ZnCoS$_{2}$ (P$\bar{4}$m2, No. 115) (cell parameters taken from ZnCoSe$_{2}$) was studied in vdW-DF2, where its magnetization M equals 0.00 μB per atom. Within r²SCAN, TaMn$_{2}$Ga (Fm$\bar{3}$m, No. 225) is found to have a magnetization M of 1.25 μB per atom. In the lab, URhGa (P-62m) shows a saturation moment per atom of 0.13 μB (Fe2P type, polycrystal, 4.2 K, spontaneous moment). Within r²SCAN, URhGa (P$\bar{6}$2m, No. 189) is found to have a magnetization M of 0.73 μB per atom. Within PBEsol+SOC, AlB2-type PuB2 (P6/mmm) (remark: not the ground state) is found to have a magnetization M of 1.03 μB per atom. Within HSE06, RuCo$_{4}$Ni$_{5}$ (P3m1, No. 156) is found to have a magnetization M of 1.25 μB per atom. Ru$_{2}$FeAl (Fm$\bar{3}$m, No. 225) (biaxially strained by -1.6% in the (110) plane) was studied in PBEsol (remark: not the ground state), where its magnetization M equals 0.74 μB per atom. MnFe5Ga2 (I4/mmm) was studied in r²SCAN-L, where its magnetization M equals 1.58 μB per atom. Within LAK, Sr$_{2}$FeCrSe$_{6}$ (Fm$\bar{3}$m, No. 225) (at p = 4 GPa) is found to have a magnetization M of 0.74 μB per atom. MnFe$_{2}$Pb$_{3}$ (Cmmm, No. 65) was studied in r²SCAN+rVV10, where its magnetization M equals 1.47 μB per atom. In experiments on MnPt3 (Cu3Au type, Pm-3m), the saturation moment per atom is 1.03 μB (77 K). Within optB88-vdW+SOC, MnPt$_{3}$ (P4/mmm, No. 123) is found to have a magnetization M of 0.00 μB per atom. As measured, unstrained Co (Fm-3m) has a net moment of 1.75 μB/atom (extrapolated to 0 K, by extrapolation from cubic alloys). β-cobalt metal (uniaxial strain ε = -3% along [001]) was studied in HISS, where its magnetization M equals 1.76 μB per atom. FeTe5 (Cmmm) was studied in rMS-RPBEl, where its magnetization M equals 0.27 μB per atom.